At the HSE06@PBE level, monoclinic Ga$_3$P$_2$As (#9) (-3% (001) biaxial strain, out-of-plane dimension fixed) shows a theoretical band gap of 1.88 eV.
At the PET-OMat-S+D3(BJ) (machine-learned potential) level, orthorhombic ZnHg$_4$S$_2$Se$_3$ (#44) shows a volume of 26.5 Å³ per atom.
Measurements on YInO3 (P63cm) find a band gap of 3.8 eV (powder, diffuse reflectance edge). At the DFT-r2SCAN level, YInO3 (R3c) shows a theoretical band gap of 3.32 eV.
At the PW91 level, LiNbCl6 (R-3) shows a mean electron effective mass of 1.88 electron masses.
At the DFT (LDA) level, CdMg5Te6 (C2) (+1% uniaxial strain along [010]) shows a mean electron effective mass of 0.40 electron masses.
Measurements on TiO2 (I41/amd) find a band gap of 3.15 eV (anatase). At the DFT-HSE06 level, anatase TiO2 (I41/amd) shows a theoretical band gap of 3.60 eV.
According to SevenNet-l3i5 (machine-learned potential), tetragonal Hf$_2$PbBaO$_6$ (#123) (ε$_{biax}$ = -1% in the (001) plane) has a volume of 14.4 Å³ per atom.
According to DFT (LDA), cubic Cr$_2$TlKF$_6$ (#225) has a largest spin moment on one atom of 3.165 μB.
According to HSE06@PBE, an atomically thin sheet of CdSnS$_2$ (with the lattice vectors of SnCdSe$_2$) (remark: doubtful) has an ionization potential of 6.26 eV.
At the RPBE level, Hg3Bi2 (P-3m1) shows a theoretical band gap of 0.00 eV.
According to DFT-PBE, L10 ZnPt (#123) (ε$_{biax}$ = -1% in the (001) plane) has a lowest optical phonon at the zone centre (negative if imaginary) of 145.2 cm⁻¹.
In the lab, In2ZnS4 (phase not stated) shows an optical gap of 2.43 eV (powder, direct, hydrothermal microspheres, UV-Vis DRS Tauc plot). According to HSE06@PBE, orthorhombic In$_2$ZnS$_4$ (#42) has a theoretical band gap of 2.47 eV.